DFT results

Compound; Symmetry; Case; Theory; Remark; Volume per atom [A^3/atom]; lab value
MoP; P-6m2; +1% biaxial strain in the (11-20) plane; DFT-HSE06; -; 14.3; unstrained MoP (P-6m2): volume 14.35 Å³/atom (diffraction)
Ga4Ca2Ba; Immm, no. 71; -; SevenNet-0 (machine-learned potential); -; 28.0; -
Co2NiAg3; P3m1; -; MACE-MPA-0 (machine-learned potential); -; 14.7; -
Sc2S; P6_3mc, no. 186; -; MS-B86bl; -; 21.1; -
Ni6CoFe; Cmcm, no. 63; -; DFT-PBEsol; -; 10.5; -
C7H6As2; P2_1, no. 4; -; HSE06+D3; -; 12.8; -
WGeO4; P4/mmm; at 3 GPa; DFT-PBEsol; -; 9.4; -
Co3CaSiGe3O12; R-3, no. 148; -; DFT-HSE06; -; 9.3; -
GaCu2Sc2; P4/mbm, no. 127; -1.2% uniaxial strain along [110]; DFT-PBEsol; -; 16.4; -
Fe14MnSi; Cmmm, no. 65; -; PET-OMat-S (machine-learned potential); -; 11.3; -
Al4Co3; I4/mmm, no. 139; +0.75% biaxial strain in the (001) plane; rVV10; -; 12.9; -
CdK2GeSe3S; Cm, no. 8; -; DFT-PBEsol; -; 26.2; -
HfRhP; Pnma; -1.5% biaxial strain in the (001) plane; SevenNet-0 (machine-learned potential); -; 15.1; -
AuCuBa4Sb2; P4/mmm, no. 123; -; DFT-r2SCAN; -; 35.1; -
Zn4CuBa5; P4/mmm, no. 123; -; PET-MAD-S 1.6 (machine-learned potential); -; 32.9; -
Y3Au2Cu3; P-62m; -; DFT-PBEsol; -; 19.8; -
W3S2Se2Te2; P3m1, no. 156; -3% biaxial strain in the (0001) plane; HSE06+D3(BJ); -; 19.0; -
Ti2W; P-1, no. 2; -; DFT-r2SCAN; -; 16.4; -
KBrI6; R-3m; -; DFT (LDA); doubtful: it relaxed to a cell whose proportions differ from the given one's by over 8%; 42.2; -
CuTmGe; P6_3mc, no. 186; -; DFT-HSE06; doubtful; 18.4; -
AgNi2Mg6; P-3m1, no. 164; -; DFT-r2SCAN; -; 17.1; -
InIr7; Fm-3m, no. 225; -; DFT-PBEsol; -; 14.6; -
Cu2RhIrMo4; P4/mmm, no. 123; -; GAM; -; 14.5; -
CaBaP; P4/nmm, no. 129; -; DFT-PBEsol; -; 28.8; -